{"compound": "O7 P2 V1", "space_group": "C2/c, no. 15", "system": "substitutional Fe impurity at the vanadium site, on 1 of 4 sublattice sites", "method": "hybrid DFT (HSE06)", "calculated gap between filled and empty levels [eV]": 1.724, "net spin moment of the cell [μB]": 7, "largest spin moment on one atom [μB]": 3.940}
{"compound": "S3 Se1 Zn4", "space_group": "P63mc, no. 186", "system": "substitutional Br impurity at the Se site, on 1 of 6 sublattice sites", "method": "DFT (PBEsol)", "substitution energy [eV]": 1.58}
{"compound": "Sr3AuIn3Ge2", "space_group": "P31m", "method": "DFT (PBEsol)", "density of states within about 0.4 eV of the Fermi level [states/eV per atom]": 0.269}
{"compound": "intermetallic Au2AgZn", "space_group": "P4/mmm, no. 123", "method": "PET-OMat-S (machine-learned potential)", "energy of formation [eV/atom]": -0.17}
{"compound": "In4SeS3", "system": "sheet", "method": "DFT (r2SCAN)", "remark": "doubtful", "electron affinity [eV]": 4.30}
{"compound": "SrCdAsI", "space_group": "R-3m", "system": "sheet, 1 layer", "method": "r2SCAN+D3(BJ)", "calculated smallest direct gap [eV]": 1.099}
{"compound": "Ge1 Mg2 O8 Sn2", "space_group": "C2, no. 5", "method": "DFT (r2SCAN)", "energy of mixing from Mg2Ge3O8 and Mg2Sn3O8 in the C2/m structure [meV/atom]": 18.57}
{"compound": "intermetallic BaSr2Ca4", "space_group": "P3m1, no. 156", "method": "vdW-DF3-opt2", "density of states within about 0.4 eV of the Fermi level [states/eV per atom]": 1.462}
{"compound": "Ba1 Bi1 Cl3 I3 Li1", "space_group": "P1, no. 1", "method": "DFT (r2SCAN)", "shear modulus (Hill average) [GPa]": 7.17, "Young's modulus (Hill average) [GPa]": 19.28, "highest zone-centre vibration of the computed cell [cm⁻¹]": 265.6, "Poisson's ratio (Hill average)": 0.344, "longitudinal speed of sound in a polycrystal [km/s]": 2.637, "transverse speed of sound in a polycrystal [km/s]": 1.285}
{"compound": "BaCu2P4 (barium copper phosphide)", "space_group": "Fddd, no. 70", "system": "(010) slab, thickness t = 5.0 Å", "method": "DFT (r2SCAN)", "electron affinity [eV]": 3.51}
{"compound": "MgP2 (magnesium phosphide)", "space_group": "P43212, no. 96", "method": "DFT (r2SCAN)", "lattice constant a [Å]": 5.310, "lattice constant c [Å]": 19.64}
{"compound": "molybdenum ditelluride", "space_group": "P-6m2, no. 187", "system": "ultrathin sheet, 3 layers thick", "method": "TASK", "remark": "doubtful", "hole mass (harmonic mean over directions) [m_e]": 0.589}
{"compound": "Zr2NiSi2", "space_group": "C2/m", "system": "(010) surface, 5.8 Å film", "method": "DFT (PBEsol)", "density of states within about 0.2 eV of the Fermi level [states/eV per atom]": 0.893}
{"compound": "Cu8P (copper phosphide)", "space_group": "I4/mmm, no. 139", "system": "neutral vacant Cu site (next to 11 Cu and 1 P), supercell of 27 atoms", "method": "DFT (r2SCAN)", "mean outward shift of the defect site's first shell of neighbours [Å]": -0.029, "largest shift of a host atom [Å]": 0.066}
{"compound": "Pb2HfZrO6", "space_group": "R-3", "method": "DFT (PBEsol)", "remark": "doubtful: the cell and its end members may not have kept one structure", "energy of mixing from PbZrO3 and PbHfO3 in the R-3c structure [meV/atom]": -0.116}
{"compound": "BaNi2Ge (barium nickel germanide)", "space_group": "P63/mmc, no. 194", "system": "(10-10) slab, thickness t = 3.6 Å", "method": "hybrid DFT (HSE06)", "remark": "doubtful: it includes the strain energy of another functional's geometry", "surface energy [J/m2]": 1.24}
{"compound": "AgCu2PS4", "space_group": "Pmn21", "system": "Pt substituting for Cu, 1 in 8", "method": "hybrid DFT (HSE06)", "calculated gap between filled and empty levels [eV]": 1.095, "net spin moment of the cell [μB]": 1, "largest spin moment on one atom [μB]": 0.430}
{"compound": "Cu3 S5 Sc3 Se1", "space_group": "P31m, no. 157", "method": "DFT-LDA", "remark": "doubtful: it includes the strain energy of another functional's geometry", "energy of mixing from ScCuSe2 and ScCuS2 in the P3m1 structure [meV/atom]": 5.235}
{"compound": "CsCdAs", "space_group": "P4/nmm", "system": "(100) surface, 11.5 Å film", "method": "r2SCAN+rVV10", "ionization energy [eV]": 3.03}
{"compound": "Cd1 N2 Si1", "space_group": "I-42d, no. 122", "system": "substitutional B impurity at the Si site, on 1 of 8 sublattice sites", "method": "DFT-LDA", "remark": "doubtful: it includes the strain energy of another functional's geometry", "substitution energy [eV]": 3.32}
{"compound": "CsAuC2", "space_group": "P4/mmm", "system": "(110) surface, 16.7 Å film", "method": "hybrid DFT (HSE06)", "electron affinity [eV]": 2.40}
{"compound": "Zr3Au2Al", "space_group": "Fd-3m", "method": "HISS", "calculated gap between filled and empty levels [eV]": 0.000}
{"compound": "intermetallic AgAuSn8", "space_group": "C222, no. 21", "method": "PET-OMAD-S (machine-learned potential)", "volume [Å³/atom]": 24.8}
{"compound": "CdNiF4 (cadmium nickel fluoride)", "space_group": "Cmmm, no. 65", "method": "PET-OMat-S (machine-learned potential)", "lowest optical phonon at the zone centre (negative if imaginary) [cm⁻¹]": 27.44}
{"compound": "Co3Si (cobalt silicide)", "space_group": "P63/mmc, no. 194", "system": "substitutional As impurity at the Co site, on 1 of 18 sublattice sites", "method": "DFT (r2SCAN)", "lattice constant a [Å]": 4.925, "lattice constant c [Å]": 3.949, "mean distance from the doped site to its 12 nearest neighbours [Å]": 2.480, "change in volume per atom [%]": 1.914}
{"compound": "zinc aluminate spinel", "space_group": "Fd-3m, no. 227", "system": "substitutional Se impurity at the Zn site, on 1 of 4 sublattice sites", "method": "DFT (r2SCAN)", "substitution energy [eV]": 6.29}
{"compound": "As1 Li1 S1 Se1", "space_group": "Cm, no. 8", "system": "substitutional Ge impurity at the As site, on 1 of 8 sublattice sites", "method": "AK13", "calculated gap between filled and empty levels [eV]": 0.000}
{"compound": "HfSnS4 (hafnium tin sulfide)", "space_group": "C2/c, no. 15", "system": "ultrathin sheet, 1-layer", "method": "r2SCAN+rVV10", "electron affinity [eV]": 5.60}
{"compound": "Ag1 C1 N1 O1", "space_group": "Cmcm, no. 63", "method": "rVV10", "remark": "doubtful", "lattice constant a [Å]": 3.726, "observed": "a = 3.88, b = 10.752, c = 5.804 Å (crystal structure redetermination, on the paper's own axes)"}
{"compound": "MgLu2TiO6 (magnesium lutetium titanium oxide)", "space_group": "R-3, no. 148", "system": "(11-20) slab, thickness t = 5.4 Å", "method": "DFT (r2SCAN)", "electron affinity [eV]": 2.55}
{"compound": "magnesium selenide", "space_group": "Pmmn, no. 59", "method": "hybrid DFT (HSE06)", "lattice constant a [Å]": 4.227, "lattice constant b [Å]": 12.99, "lattice constant c [Å]": 6.210}
{"compound": "intermetallic Mn5Ga6", "space_group": "Immm, no. 71", "method": "BEEF-vdW", "remark": "doubtful: it includes the strain energy of another functional's geometry", "energy of formation [eV/atom]": -0.10}